Simulation summary

Zn3SSeTe(100) surface in #44, film 6.1 angstroms in thickness; HSE06@PBE; electron affinity 3.43 eV
GeO2 in Cc, (010) surface, 13.4 Å film; DFT-HSE06 (remark: doubtful: the cells may differ in a second way, such as a distortion that only some of them made, so their differences needn't come from the stated change); electron affinity 4.45 eV
H2Cd2O3 in #164, sheet, 2-layer slab; HSE06+D3; electron affinity 2.33 eV
BaHfAs2(11-20) surface in #166, film 4.0 angstroms in thickness; DFT-HSE06; electron affinity 2.57 eV
Mg3Hf2TiN6(100) surface in #12, film 13.2 angstroms in thickness; DFT-r2SCAN; electron affinity 2.77 eV
Mo4S5Se2Te, substitutional Sb on the Se site (Sb_Se) (site 2 of 2) in a sheet, substitution level 1/8; HSEsol (remark: doubtful); electron affinity 4.97 eV
HfPt2Se3Te3 in #8, sheet, 1-layer-thick film; HSE06+D3(BJ) (remark: doubtful: this k-mesh is coarse for a metal); electron affinity 4.30 eV
LiYI4 in #10, sheet, 2-layer slab; r2SCAN+D3(BJ); electron affinity 4.01 eV
MgCd2S3(010) surface in #36, film 10.6 angstroms in thickness; DFT-PBEsol; electron affinity 4.18 eV
AlB3N2P2 in #8, sheet, 1-layer-thick film; rSCAN (remark: doubtful); electron affinity 3.58 eV
YTlSSe in P63mc, (11-20) surface, 8.0 Å film; DFT-r2SCAN; electron affinity 2.47 eV
CsO3Br in R3m, (11-20) surface, 6.4 Å film; DFT-HSE06; electron affinity 1.01 eV
ZrSe2 in #186, sheet, 1-layer-thick film; r2SCAN+rVV10; electron affinity 5.15 eV; vs experiment: ZrSe2 (P-3m1): electron affinity 5.02 eV ((001) face, photoemission threshold minus known band gap)
Rb3RhH6 in Fm-3m, (110) surface, 6.1 Å film; DFT-HSE06; electron affinity 1.12 eV
RuAsSe(110) surface in #14, film 8.2 angstroms in thickness; DFT-PBEsol; electron affinity 4.81 eV
HfSn2Se6 in P-31m, sheet, 2 layers; HSE12s; electron affinity 5.65 eV
LuScS2Br2, substitutional I on the Br site (I_Br) (next to 2 Lu) in a sheet, substitution level 1/12; DFT-r2SCAN (remark: doubtful); electron affinity 4.44 eV
Pb3Sn2S3Se2(110) surface in #107, film 11.8 angstroms in thickness; DFT-r2SCAN; electron affinity 3.06 eV
K2MnI5(100) surface in #107, film 4.2 angstroms in thickness; HISS; electron affinity 5.76 eV
FrLiMgTe2(100) surface in #119, film 6.9 angstroms in thickness; DFT-PBEsol (remark: doubtful: the cells may differ in a second way, such as a distortion that only some of them made, so their differences needn't come from the stated change); electron affinity 3.05 eV
Sr2GeO4(010) surface in #70, film 10.4 angstroms in thickness; OFR2; electron affinity 2.27 eV
ZnMoF6 in C2/m, sheet, 1 layer; HSE03; electron affinity 5.65 eV
Ga3As2Sb(110) surface in #36, film 12.1 angstroms in thickness; DFT-PBEsol; electron affinity 3.94 eV
K2TlVSe4 in I-42m, (001) surface, 19.1 Å film; BEEF-vdW; electron affinity 4.64 eV
alpha-ThCl4(001) surface, film 12.8 angstroms in thickness; DFT-PBEsol; electron affinity 4.53 eV
Hf2TiS6, sheet; mBEEF; electron affinity 5.65 eV
Li2SrAsH(100) surface in #63, film 6.3 angstroms in thickness; DFT-HSE06; electron affinity 2.24 eV
InRhBr6 in C2, sheet, 2 layers; vdW-DF-cx; electron affinity 4.79 eV
SnS(100) surface in #87, film 11.1 angstroms in thickness; DFT-HSE06; electron affinity 3.61 eV; vs experiment: SnS (orthorhombic (GeS-type, Pnma)): electron affinity 3.78 eV ((100) face, photoemission plus optical absorption)
K2CdSnS4(100) surface in #82, film 14.5 angstroms in thickness; DFT-PBEsol; electron affinity 3.99 eV
In3Al2P2As3 in Imm2, (100) surface, 4.1 Å film; DFT-HSE06; electron affinity 3.36 eV
TaAsO5 in P4/n, (100) surface, 13.3 Å film; r2SCAN+D3(BJ); electron affinity 5.07 eV